| Formula | Space group | System | Theory | Remark | Electron affinity [eV] | measured |
|---|---|---|---|---|---|---|
| hafnium titanate (HfTiO₄) | Pmn2₁ | (100) facet, slab thickness = 7.8 Å | TPSS | - | 3.34 | - |
| InGaN₂(112̄0) surface | P3m1 | slab thickness = 10.0 Å | HSE06@PBE | - | 4.27 | - |
| rhombohedral germanium monotelluride(112̄0) surface | - | slab thickness = 6.2 Å | DFT-PBEsol | - | 4.38 | GeTe (R3m): electron affinity = 4.2 eV (2e+20 carriers per cm³, from Al-Al2O3-GeTe junction, tunnelling) |
| indium(III) phosphide (InP) | - | (110) facet, slab thickness = 12.5 Å | HSE06@PBE | - | 3.80 | electron affinity = 4.4 eV ((110) face, derived from the photoelectric threshold) |
| Sn₂Ge₂SSe₃ | Pm | two-dimensional structure, 2L | HSE06@PBE | doubtful | 3.84 | - |
| aluminum nitride (AlN) | Fm3̄m | (110) facet, slab thickness = 5.7 Å | PBE+D4 | - | 3.80 | AlN (wurtzite, P63mc): electron affinity = 1.9 eV (298 K) |
| rock-salt NaF | Fm-3m | (001) surface, 11.6 Å film | DFT-PBEsol | - | 1.03 | - |
| Bi₃SbS₃Te₃ | - | neutral S-site vacancy (V_S) (next to 4 Bi and 2 Sb) in a sheet, periodic cell with 20 atoms | RPBE | doubtful | 4.31 | - |
| Si₃C₂Ge(100) surface | Imm2 | slab thickness = 9.7 Å | DFT (LDA) | - | 4.83 | - |
| ilmenite-type magnesium metatitanate(0001) surface | - | slab thickness = 4.6 Å | DFT-PBEsol | - | 1.50 | - |
| Ga₂AlAs₃(010) surface | Imm2 | slab thickness = 12.2 Å | HSE06@PBE | - | 3.85 | - |
| potassium bismuth sulfide (KBiS₂) | - | (112̄0) slab, thickness ≈ 10 Å | HSE06@PBE | - | 2.95 | - |
| ScInN2 | C2/m | (010) surface, 6.5 Å film | DFT (LDA) | - | 4.41 | - |
| Ge₂N₂O(110) surface | Cmc2₁ | slab thickness = 19.7 Å | RPBE | - | 4.31 | - |
| 1T-tin(IV) selenide | - | two-dimensional structure, 2L | DFT (LDA) | - | 5.44 | SnSe2 (P-3m1): electron affinity = 5.18 eV (n-type) |
| Si₂CGe(100) surface | Pmn2₁ | slab thickness = 10.1 Å | DFT (LDA) | - | 4.78 | - |